First-principles data

Task: estimate the r2SCAN result for Va_Ni^{0} (12-fold site) in Mg1 Ni3 (space group P-4m2) (Mg-rich environment, 24 atoms per supercell).
Answer: defect formation energy 1.15 eV

Task: estimate the LDA result for the (100) face of Ca2 Ga1 Ir2 (space group Immm) (8.0 Å thin film).
Answer: average DOS within approximately ±0.2 eV of the Fermi level 0.751 states/eV per atom

Q: What does r2SCAN give for Sn_Al (site 7 of 7) in Al7 As5 Sb2 (space group R3m) (substitution level 1/21)?
A: The a-axis lattice constant is 4.141 Å, the lattice constant c is 70.83 Å, the average of the 4 shortest interatomic distances from the doping site is 2.761 Å and the change in average atomic volume is 1.466 %.

Task: estimate the DD-r2SCANH result for a neutral Sb vacancy in KSb4F13 (space group I-4) (36-atom cell).
Answer: computed E_gap (HOMO-LUMO) 4.816 eV, total spin magnetic moment of the cell 1 Bohr magnetons and maximum local spin moment 0.184 Bohr magnetons

Task: estimate the HSE06 result for Va_Ca^{0} in Ca1 Cu1 F6 (space group R-3) (supercell size: 32 atoms).
Answer: average DOS within approximately ±0.4 eV of the Fermi level 0.211 states/eV per atom, spin polarization P close to the Fermi level 91.84 %, total spin magnetic moment of the cell 2 Bohr magnetons and maximum local spin moment 1.207 Bohr magnetons

Task: estimate the PET-OMat-S (machine-learned potential) result for the (100) surface of Ga5P2Sb3 (space group Imm2) (8.3 Å film).
Answer: surface energy γ 0.47 J m⁻²

Q: What does mBEEF give for As_N (site 6 of 7) in Ga2 In2 N7 Sc3 (space group R3m) (x_As = 14.3%)?
A: The computed E_gap (HOMO-LUMO) is 0.000 eV.

Q: What does PBEsol give for Co1 Hf2 Ni6 (space group C2/m)?
A: The K_0 is 212 GPa.

Task: estimate the PBEsol+DMFT result for the (100) surface of Rb2VCl3F (space group Immm) (4.2 Å film) (remark: not the ground state).
Answer: largest lasting magnetic moment of any d shell in the paramagnetic regime 2.963 Bohr magnetons and max. instantaneous d moment 3.014 Bohr magnetons

Task: estimate the PBEsol result for Te_Zn^{0} (site 2 of 4) in Cd2 Se3 Te1 Zn2 (space group Pm) (32-atom cell, μ_i = μ_i(pure element)).
Answer: defect formation energy 2.84 eV

Task: estimate the HSE06 result for a neutral Au-on-Sc antisite in ScVAu4 (space group P4/mmm) (24-atom cell).
Answer: average DOS within approximately ±0.4 eV of the Fermi level 0.355 states/eV per atom, spin polarization P close to the Fermi level -3.00 %, total spin magnetic moment of the cell 10.5 Bohr magnetons and maximum local spin moment 2.505 Bohr magnetons

Task: estimate the SevenNet-0 (machine-learned potential) result for K1 O2 Tl1 (space group R-3m).
Answer: atomic volume 16.5 Å³/atom

Task: estimate the PET-MAD-S 1.6 (machine-learned potential) result for Ba2 Ge1 Pd1 (space group R3m).
Answer: formation energy per atom -0.66 eV atom⁻¹

Task: estimate the SevenNet-0+D3(BJ) (machine-learned potential) result for the (010) face of Ba2 Si1 (space group Pnma) (13.2 Å thin film).
Answer: surface energy γ 0.46 J m⁻²

Task: estimate the HSE12 result for Al_Ti^{0} in Al5 Ti2 Zr1 (space group C2/m) (supercell size: 32 atoms).
Answer: average DOS within approximately ±0.4 eV of the Fermi level 0.295 states/eV per atom

Task: estimate the SevenNet-0+D3(BJ) (machine-learned potential) result for Sr4SiGeO8 (space group Pc).
Answer: K_0 85 GPa

Q: What does r2SCAN give for the (010) face of Cd1 Hg1 Mg1 Te3 (space group Cm) (9.2 Å thin film)?
A: The E_vac − E_CBM is 3.77 eV.

Task: estimate the LDA result for the (010) face of Al3 Au2 Ni1 Sc2 Zr1 (space group Amm2) (18.7 Å thin film).
Answer: computed energy gap 0.00 eV

Task: estimate the PBEsol result for Al2SiO5 (space group Cmcm).
Answer: ε(0) 11.2
Measurements on Al2SiO5 (sillimanite, Pnma) find a static permittivity of 11 (298 K).

Q: What does PET-OMAD-S (machine-learned potential) give for Al1 Cu2 Ni1 (space group I4/mmm)?
A: The atomic volume is 11.6 Å³/atom.

Task: estimate the r2SCAN+rVV10 result for an isolated sheet of Si2 Te1 (space group Cmcm) (3-layer).
Answer: avg. NN distance r_NN 2.417 Å, thickness excluding van der Waals radii 27.57 Å and average spacing between neighboring layers 10.17 Å

Q: What does HSE06 give for Li_Cu in chalcopyrite CuAlS2 (space group I-42d) (substitution level 1/10)?
A: The a-axis lattice constant is 5.356 Å, the lattice constant c is 10.46 Å, the average of the 4 shortest interatomic distances from the doping site is 2.382 Å and the change in average atomic volume is 0.433 %.

Task: estimate the r2SCAN result for the (10-10) face of Ga1 O3 V1 (space group P63/mmc) (10.9 Å thin film).
Answer: E_vac − E_CBM 4.15 eV

Task: estimate the r2SCAN result for cubic SrRuO3 (space group Pm-3m).
Answer: atomic volume 12.2 Å³/atom
Experimentally, SrRuO3 (Pnma) has a volume of 12.08 Å³/atom (diffraction).